Simulation summary

| compound | symmetry | functional | formation energy per atom [eV atom⁻¹] | experimental value |
|---|---|---|---|---|
| LiNiAl2 | No. 166 | r2SCAN | -0.4 | - |
| CdTi3N2 | No. 194 | r2SCAN | -1.4 | - |
| TaBe2 | No. 191 | r2SCAN | -0.2 | - |
| 2H-GaS | - | HSE06 | -0.8 | formation enthalpy = -1.08 eV/atom (298 K) |
| K3Cu3Sb2 | No. 166 | r2SCAN | -0.3 | - |
| TbTe | P63/mmc | r2SCAN | -1.5 | TbTe (Fm-3m): formation enthalpy = -340 kJ/mol (powder, 298 K, EMF of concentration cells) |
| orthorhombic KAlO2 | - | r2SCAN | -2.8 | formation enthalpy = -2.956 eV/atom (298 K) |
| CsTlI2 | No. 123 | r2SCAN+rVV10 | -1.2 | - |